Computed values

formula & space group & case & theory & remark & result & expt. \\
\hline
SrBi$_{2}$O$_{6}$ & No. 162 & (2-1-12) surface plane & DFT-r2SCAN & - & specific surface energy 0.83 J m-2 & - \\
Cu3Ga5As2Te6 & I-43m & - & r2SCAN+rVV10 & - & D$_{calc}$ 5.85 g/cm3; E$_{compound}$ − E$_{competing}$ phases 13 meV atom⁻¹; atomization energy per atom 3.37 eV per atom & - \\
PrAgSe$_{2}$ & No. 14 & - & DFT-r2SCAN & - & bulk elastic modulus 60 GPa & - \\
CaPt4O5 & I4/m & - & r2SCAN+rVV10 & - & net magnetization 0.00 μB/atom & - \\
Nb6O & Fddd & (101) surface & DFT-r2SCAN & - & specific surface energy 2.45 J m-2 & - \\
ordered K$_{0.5}$Na$_{1.5}$BaO$_{2}$ & No. 11 & - & DFT-HSE06 & - & calculated direct gap E$_{g}$^dir 4.13 eV & - \\
K$_{4}$ZnO$_{3}$ & No. 9 & (001) surface plane & DFT-r2SCAN & perhaps lowered by a distortion & specific surface energy 0.50 J m-2 & - \\
In$_{4}$B$_{9}$N$_{13}$ & No. 187 & - & DFT-r2SCAN & - & net magnetization 0.00 μB/atom & - \\
Ba$_{2}$PdH$_{4}$ & No. 14 & (10-2) surface plane & r2SCAN+rVV10 & - & VBM depth below vacuum 3.68 eV & - \\
Zr$_{3}$FeAl$_{5}$ & No. 164 & - & DFT-r2SCAN & - & largest local moment 2.57 μB; magnetization 0.00 T; modulus of the electron spin polarization P(E$_{F}$) 0.00 %; magnetic energy difference ΔE = E$_{other}$ − E$_{FM}$ (lowest-energy other order) -34 meV per magnetic atom & - \\
La$_{32}$RuBi$_{15}$Sb$_{15}$Te & No. 221 & - & r2SCAN+rVV10 & - & D$_{calc}$ 7.09 g/cm3; atomization energy per atom 4.88 eV per atom; DOS at the Fermi level 0.049 per eV per atom & - \\
Mg$_{12}$Pt$_{8}$Zn$_{5}$ & No. 160 & - & DFT-r2SCAN & - & formation energy from the elements -0.64 eV per atom & - \\
InGeSe$_{3}$ & No. 162 & - & DD-RSH-CAM with spin-orbit coupling & - & calculated band-gap energy 1.61 eV & - \\
Rb2GdScO4 & P2/m & gap: HSE06, wavelength: 589, thickness: 500 & r2SCAN+rVV10 & - & calculated Kane energy at the minimum direct band gap 0.19 eV & - \\
Ta$_{2}$CBi$_{2}$ & No. 166 & - & r2SCAN+rVV10 & - & D$_{calc}$ 12.70 g/cm3; E$_{compound}$ − E$_{competing}$ phases 173 meV atom⁻¹; atomization energy per atom 6.11 eV per atom; DOS at the Fermi level 0.40 per eV per atom & - \\
ScMoAs22Te12Se24 & Pm & - & r2SCAN+rVV10 & - & shear modulus G 19 GPa; modulus of elasticity in tension 46 GPa & - \\
TiRh$_{2}$Cu & No. 131 & - & DFT-r2SCAN & - & average volume per atom 13.4 Å³/atom & - \\
Cu$_{2}$ThTi$_{2}$O$_{7}$ & No. 12 & (021) surface plane & DFT-r2SCAN & perhaps lowered by a distortion & specific surface energy 1.07 J m-2 & - \\
Y$_{2}$CSe & No. 194 & - & DFT-r2SCAN & - & D$_{calc}$ 5.49 g/cm3; E$_{compound}$ − E$_{competing}$ phases 12 meV atom⁻¹; atomization energy per atom 5.99 eV per atom & - \\
NaSiBO4 & I-4 & - & r2SCAN+rVV10 & - & net magnetization 0.00 μB/atom & - \\
MgH$_{2}$ (magnesium hydride) & No. 225 & - & DFT-r2SCAN & - & formation energy from the elements -0.15 eV per atom & MgH2 (P42/mnm): formation enthalpy -75.3 kJ/mol (298.15 K) \\
elpasolite Cs$_{2}$LiLuCl$_{6}$ & - & - & DD-RSH-CAM with spin-orbit coupling & - & calculated band-gap energy 8.71 eV & - \\
chalcopyrite magnesium silicon arsenide & No. 122 & - & DFT-r2SCAN & - & calculated band-gap energy 1.51 eV & band gap 1.83 eV \\
K$_{6}$Bi$_{2}$O & No. 12 & (201) surface plane & r2SCAN+rVV10 & - & specific surface energy 0.38 J m-2 & - \\
LiMoSe$_{2}$ & No. 2 & - & HSE06+D3 & - & calculated band-gap energy 1.21 eV & - \\
RaHfSe$_{3}$ & No. 62 & - & DFT-r2SCAN & - & bulk elastic modulus 35 GPa & - \\
In$_{2}$GeI$_{8}$ & No. 12 & - & DFT-HSE06 & - & calculated band-gap energy 2.28 eV & - \\
SrY4Si3O13 & P63 & - & DFT-r2SCAN & - & formation energy from the elements -3.57 eV per atom & - \\
CsC$_{6}$ & No. 191 & - & DFT-r2SCAN & - & bulk elastic modulus 113 GPa & - \\
Cd5Al4S11 & C2 & - & r2SCAN+rVV10 & - & formation energy from the elements -1.00 eV per atom & - \\
PbHf(BO$_{3}$)$_{2}$ & No. 148 & - & G0W0 with spin-orbit coupling & - & calculated band-gap energy 5.79 eV & - \\
LuTh3C4 & Cm & - & DFT-r2SCAN & - & formation energy from the elements -0.35 eV per atom & - \\